First-principles data

Compound  Symmetry  System  Method  Remark  Result  expt.
Mg3OSe2  Immm  -  LDA  -  calculated band gap 0.90 eV  -
InAl2GaP3As  Pm  -  HSE06  doubtful: it includes the strain energy of another functional's geometry  heat of formation -0.54 eV atom⁻¹  -
Co2SSe  I-42d  -  PBEsol  -  volume per atom 15.9 Å³/atom  -
BiIn2YTe6  Cm  -  r2SCAN+D3(BJ)  -  calculated direct band gap 0.961 eV  -
Hf3Zr2VN6  P3m1  (0001)-plane biaxial strain: +2%, cell clamped out of plane  HISS  -  calculated band gap 0.00 eV  -
Hf2Ti2Cd2AlGa  Pmm2  in the Hf2Ti2In2AlGa lattice  HSE06  -  density of electronic states g(E) within roughly 0.4 eV on either side of the Fermi level 0.697 states/eV per atom  -
Ge3As2Sb  C2/m  ε_biax = +1.5% in the (001) plane  PBEsol+D3  doubtful: it relaxed to a cell whose proportions differ from the given one's by over 8%  strain energy 4.499 meV atom⁻¹; average in-plane normal stress (+ tensile, − compressive) 1.864 GPa  -
Ce2S2Te  P-3m1  -  PBEsol  -  volume per atom 27.1 Å³/atom  -
C2H6Hg  P21/c  -  rVV10  doubtful  mh* (harmonic average over directions) 2.115 m₀  -
NbNi2  Fd-3m  ε_biax = +1.6% in the (001) plane  LAK  -  density of electronic states g(E) within roughly 0.2 eV on either side of the Fermi level 1.649 states/eV per atom  -
Pb3Ge3S2Se4  P-3m1  -  PBEsol  -  heat of formation -0.38 eV atom⁻¹  -
CoCu  P4/nmm  at 10 gigapascals  SCAN+rVV10  -  calculated band gap 0.00 eV  -
PtTi  Pnma  -  PBEsol  -  volume per atom 15.3 Å³/atom  PtTi (Pm-3m): volume 16.26 Å³/atom (diffraction)
In5N3As2  I4/mmm  -  r2SCAN  -  volume per atom 17.6 Å³/atom  -
Fe2PdAl2B2  Cmmm  ε_biax = -1.6% in the (001) plane  PET-OMat-S (machine-learned potential)  -  volume per atom 10.4 Å³/atom  -
SbTeSe4  C2  -  rev-vdW-DF2  -  volume per atom 26.9 Å³/atom  -
IBr3  P-1  at 4 gigapascals  HLE17  -  calculated direct band gap 1.153 eV  -
HfZr3Si2C6  P3m1  -  PBEsol  doubtful  me* 0.58 m₀  -
C6H10N4O  P-1  at 0.5 gigapascals  HSE06+D3  -  d_max from N to its first coordination shell 1.162 Å; volumetric strain -4.255 %  -
lithium gallium disulfide (LiGaS2)  Pmn21  -  r2SCAN  -  volume per atom 20.2 Å³/atom  LiGaS2 (Pna21): volume 20.01 Å³/atom (diffraction)
MoGeO4  P-421m  -  PBEsol  doubtful  heat of formation -1.80 eV atom⁻¹  -
KAg2BiCl6  R-3  -  PBEsol  -  me* 0.85 m₀  -
Mg2SnCdSe4  C2/m  +1.5% biaxial strain in the (010) plane  PET-MAD-S 1.6 (machine-learned potential)  -  volume per atom 23.3 Å³/atom  -
CdZn4Se3Te2  Cm  -  HSE06  -  smallest first-neighbour distance of selenium 2.480 Å; d_max from Se to its first coordination shell 2.641 Å  -